First-principles data

Al4N2AsSb [Pmm2] was studied in HSE06, where its density of states within about 0.4 eV of the Fermi energy equals 0.156 states/eV per atom.
Within r2SCAN, pyrochlore Lu2V2O7 (P = 3 GPa) is found to have a density of states within about 0.4 eV of the Fermi energy of 0.222 states/eV per atom, a spin polarization near the Fermi level of 99.97 % and a largest atomic spin magnetic moment of 0.884 Bohr magnetons. Measurements on Lu2V2O7 (Fd-3m) at ambient pressure find an ordered moment of 0.97 μB (powder, for V, 5 K, SQUID saturation moment per V).
W3NbSi8 [P4/mmm] was studied in PBEsol, where its density of states within about 0.4 eV of the Fermi energy equals 0.195 states/eV per atom, its Voigt–Reuss–Hill shear modulus equals 180.5 GPa, its modulus of elasticity (Hill average) equals 425.1 GPa, its C11 equals 375.7 GPa, its C12 equals 154.0 GPa and its C13 equals 101.8 GPa.
Ca8AgPd3 [P422] was studied in SG4, where its density of states within about 0.4 eV of the Fermi energy equals 0.679 states/eV per atom.
Within mTASK, KHfTe2 [R3m] is found to have a density of states within about 0.4 eV of the Fermi energy of 0.430 states/eV per atom.
half-Heusler MgPtSb [F-43m] was studied in HSE06, where its density of states within about 0.4 eV of the Fermi energy equals 0.326 states/eV per atom.
Zr2MnCo6Sn3 [Immm] was studied in HSE06, where its density of states within about 0.4 eV of the Fermi energy equals 0.441 states/eV per atom, its spin polarization near the Fermi level equals -43.14 % and its largest atomic spin magnetic moment equals 4.082 Bohr magnetons.
Within LDA, Ti5NbCN5 [P3m1] is found to have a density of states within about 0.4 eV of the Fermi energy of 0.400 states/eV per atom.
Within vdW-DF2, HfMnCu3Zn [R3m] (remark: not the ground state) is found to have a density of states within about 0.4 eV of the Fermi energy of 0.824 states/eV per atom, a spin polarization near the Fermi level of -42.06 % and a largest atomic spin magnetic moment of 2.640 Bohr magnetons.
Within PBEsol, VIr2Rh [P4/mmm] is found to have a density of states within about 0.4 eV of the Fermi energy of 0.673 states/eV per atom, a highest Γ-point phonon frequency of the simulation cell of 264.5 cm-1 and an E_mix (ref. VIr3 and VRh3, both Pm-3m) of -7.395 meV per atom.
Within PBEsol, Zr3S2 [I4/mmm] is found to have a density of states within about 0.4 eV of the Fermi energy of 0.569 states/eV per atom.
Within r2SCAN+rVV10, Ba2Cu [C2/m] is found to have a density of states within about 0.4 eV of the Fermi energy of 0.890 states/eV per atom.
MgGdSc2Pt2 [C2/m] was studied in r2SCAN, where its density of states within about 0.4 eV of the Fermi energy equals 0.711 states/eV per atom, its spin polarization near the Fermi level equals -1.86 %, its highest Γ-point phonon frequency of the simulation cell equals 302.9 cm-1 and its largest atomic spin magnetic moment equals 7.219 Bohr magnetons.
Within PBEsol, Pt3RhCu2Al6 [I4mm] is found to have a density of states within about 0.4 eV of the Fermi energy of 0.348 states/eV per atom.
Within WC, Pd3Pb [Pm-3m] is found to have a density of states within about 0.4 eV of the Fermi energy of 0.447 states/eV per atom.
SrCaIn2Sn8 [C2/m] was studied in HISS, where its density of states within about 0.4 eV of the Fermi energy equals 0.339 states/eV per atom and its E_mix (ref. SrInSn4 and CaInSn4, both Immm) equals 2.280 meV per atom.
Within r2SCAN, HfCo2Au [P4/mmm] is found to have a density of states within about 0.4 eV of the Fermi energy of 0.408 states/eV per atom, a spin polarization near the Fermi level of -48.20 % and a largest atomic spin magnetic moment of 0.787 Bohr magnetons.
Within r2SCAN+SOC, TaNb7Pt4 [I4mm] is found to have a density of states within about 0.4 eV of the Fermi energy of 0.785 states/eV per atom and an E_mix (ref. Nb2Pt and Ta2Pt, both P4/nmm) of 5.503 meV per atom.
Within AM05, Ti6Al3CN2 [C2/m] is found to have a density of states within about 0.4 eV of the Fermi energy of 0.475 states/eV per atom.
FeCu3Si6N6 [P-31m] was studied in LDA, where its density of states within about 0.4 eV of the Fermi energy equals 0.692 states/eV per atom.
Ni4Sn5Ge3 [P-43m] (+1.6% uniaxial strain along [001]) was studied in r2SCAN (remark: doubtful), where its density of states within about 0.4 eV of the Fermi energy equals 0.345 states/eV per atom.
Within PBEsol, Co4NiPtGa6 [I4/mmm] is found to have a density of states within about 0.4 eV of the Fermi energy of 0.443 states/eV per atom.
Within r2SCAN, purple plague (AuAl2) [Fm-3m] is found to have a density of states within about 0.4 eV of the Fermi energy of 0.326 states/eV per atom.
Within optB88-vdW, LaYNi8Ge2 [Immm] is found to have a density of states within about 0.4 eV of the Fermi energy of 0.654 states/eV per atom.
Within r2SCAN, ZrWMo2Si8 [P4/mmm] is found to have a density of states within about 0.4 eV of the Fermi energy of 0.194 states/eV per atom.
TaSe2 [R-3m] was studied in r2SCAN+D3(BJ), where its density of states within about 0.4 eV of the Fermi energy equals 0.466 states/eV per atom.
B5N3P2 [Cm] was studied in HISS+SOC, where its density of states within about 0.4 eV of the Fermi energy equals 0.074 states/eV per atom.
Within r2SCAN, Zr8AsP3 [I4mm] is found to have a density of states within about 0.4 eV of the Fermi energy of 0.548 states/eV per atom, a highest Γ-point phonon frequency of the simulation cell of 322.1 cm-1 and an E_mix (ref. Zr2As and Zr2P, both P4/nmm) of 3.823 meV per atom.
Sn5Ge4Si3 [Cm] was studied in N12, where its density of states within about 0.4 eV of the Fermi energy equals 0.176 states/eV per atom.
Within r2SCAN, Y3AlN [Pm-3m] is found to have a density of states within about 0.4 eV of the Fermi energy of 0.379 states/eV per atom and a highest Γ-point phonon frequency of the simulation cell of 433.3 cm-1.
RuZr [R-3m] was studied in HSE06, where its density of states within about 0.4 eV of the Fermi energy equals 0.193 states/eV per atom.
Ir10CoNi [I4/mmm] was studied in PBEsol+SOC, where its density of states within about 0.4 eV of the Fermi energy equals 1.115 states/eV per atom, its largest atomic spin magnetic moment equals 1.386 Bohr magnetons and its largest absolute orbital contribution to an atom's magnetic moment equals 0.091 Bohr magnetons.